We ran r2SCAN+DMFT at 600 K with a fixed double counting, paramagnetic, with an assumed rate for phonons on Fe3Co in P4/mmm and found that its resistivity at 600 K by DMFT is 69 μΩ cm and its paramagnet's Seebeck coefficient at 600 K by DMFT is -1 μV/K.
We ran DFT-HSE06 on CsCuPTeSe2 in P21/c and found that its calculated least direct gap is 2.20 eV and its calculated band gap with spin-orbit coupling is 1.95 eV.
We ran r2SCAN+U on IrVO4 in C2/m (temperature: 300, grain: 50) and found that its lattice thermal conductivity along c at 300 K by the Boltzmann equation in r2SCAN+U is 11.44 W/(m K) and its share of the lattice thermal conductivity in r2SCAN+U at 300 K that is left in grains of 50 nm is 37 %.
We ran DFT-r2SCAN on K6Na2BaPdSc4O12 in P-1 and found that its magnetic moment is 0.00 μB per atom.
When Ca2InGa2GeSi2O12F in P21/m is calculated with DFT-r2SCAN, the volume is 11.8 Å³ per atom.
When the (10-1) surface of Cs4Te3S3 in P1 is calculated with r2SCAN+rVV10, the surface energy is 0.26 J/m².
We ran DFT-r2SCAN on KReN2 in P63/mmc and found that its magnetic moment is 0.00 μB per atom.
When FeCo6Ga5 in Cmmm is calculated with DFT-r2SCAN, the calculated band gap is 0.00 eV.
When ZnIn3SnP5 in C222 is calculated with DFT-r2SCAN, the calculated band gap is 0.98 eV.
When Be3PdTe4 in P42/mmc is calculated with r2SCAN+rVV10, the volume is 23.4 Å³ per atom.
Experiment gives YPO4 (I41/amd) a volume of 11.87 Å³/atom (diffraction). We ran DFT-r2SCAN on xenotime YPO4 and found that its volume is 12.0 Å³ per atom.
When SrSnBi2 in I-42d is calculated with r2SCAN+rVV10, the volume is 38.2 Å³ per atom.
We ran PBEsol, with HSE06's band energies on TiO2 in Pmmn (carriers: both) and found that its ambipolar mobility is 20 cm²/(V s).
When KTlSe in Pbcm is calculated with r2SCAN+rVV10, the volume is 30.6 Å³ per atom.
When CaSc2O4 in Pnma is calculated with DFT-HSE06, the lattice thermal conductivity in its best direction at 300 K by the Boltzmann equation in HSE06 is 11.02 W/(m K).
When α-ZnMoO4 (temperature: 300) is calculated with DFT-r2SCAN, the lattice thermal conductivity along c at 300 K by the Boltzmann equation in r2SCAN is 1.22 W/(m K).